trigonal MgCdNF [P3m1, No. 156] was studied in PBEsol (remark: without LO-TO splitting), where its highest phonon wavenumber at q = 0 (without LO–TO splitting) equals 562 1/cm. cubic SrTiO3 [Pm-3m] was studied in PBEsol (remark: without LO-TO splitting), where its highest phonon wavenumber at q = 0 (without LO–TO splitting) equals 533 1/cm. Experimentally, it has a highest zone-centre phonon of 544 cm⁻¹ (cubic perovskite, single crystal, 300 K, infrared ellipsometry). A sheet of TiSSe (on the lattice of HfSSe) was studied in LDA (remark: without LO-TO splitting), where its highest phonon wavenumber at q = 0 (without LO–TO splitting) equals 311 1/cm. rhombohedral PbSiP2 [R3m, No. 160] (at 2 GPa) was studied in PET-OMAD-S+D3(BJ) (machine-learned potential) (remark: without LO-TO splitting), where its highest phonon wavenumber at q = 0 (without LO–TO splitting) equals 530 1/cm. Within MACE-MPA-0 (machine-learned potential), tetragonal BaSrRu2O6 [P4/mmm, No. 123] (remark: without LO-TO splitting) is found to have a highest phonon wavenumber at q = 0 (without LO–TO splitting) of 594 1/cm. Within PBE, Mg2TiSiO6 [R3] (remark: without LO-TO splitting) is found to have a highest phonon wavenumber at q = 0 (without LO–TO splitting) of 704 1/cm. tetragonal Be3ZnO4 [I-42m, No. 121] was studied in PBEsol (remark: without LO-TO splitting), where its highest phonon wavenumber at q = 0 (without LO–TO splitting) equals 786 1/cm. trigonal ZrSe2 [P-3m1, No. 164] was studied in GFN1-xTB (tight binding) (remark: doubtful: it relaxed to a cell whose proportions differ from the given one's by over 8%; without LO-TO splitting), where its highest phonon wavenumber at q = 0 (without LO–TO splitting) equals 190 1/cm. monoclinic TiNbVSi6 [P2, No. 3] was studied in SevenNet-l3i5 (machine-learned potential) (remark: without LO-TO splitting), where its highest phonon wavenumber at q = 0 (without LO–TO splitting) equals 398 1/cm. Within MACE-MPA-0 (machine-learned potential), Ta2CrN3 [P-62m] (remark: without LO-TO splitting) is found to have a highest phonon wavenumber at q = 0 (without LO–TO splitting) of 448 1/cm. Within PET-OMAD-S+D3(BJ) (machine-learned potential), monoclinic Ta3SbO10 [Pm, No. 6] (remark: without LO-TO splitting) is found to have a highest phonon wavenumber at q = 0 (without LO–TO splitting) of 902 1/cm. Within PBEsol, zincblende MgTe (remark: without LO-TO splitting) is found to have a highest phonon wavenumber at q = 0 (without LO–TO splitting) of 240 1/cm. When MgTe (phase not stated) is measured, the zone-centre TO phonon is 235 cm⁻¹ (300 K, Raman spectroscopy).